First-principles data

* anhydrite II (calcium sulphate): DFT (PBEsol) volume 12.6 Å³/atom; vs measured: volume = 12.73 Å³/atom (diffraction)
* (010) baddeleyite-type NNbO surface, 10.0 Å film: DFT (r2SCAN) (remark: doubtful: it includes the strain energy of another functional's geometry) surface energy 3.03 J/m2
* monoclinic N2O3Rb2S2Se (Pm): AM05 volume 24.2 Å³/atom
* trigonal CuInS2 (copper indium sulfide) (P3m1), (11-20) surface plane, 3.9 Å film: DFT (PBE) mean distance to the nearest neighbour 2.302 Å, distance between the film's outermost nuclei 2.501 Å, shortest distance between two atoms 2.235 Å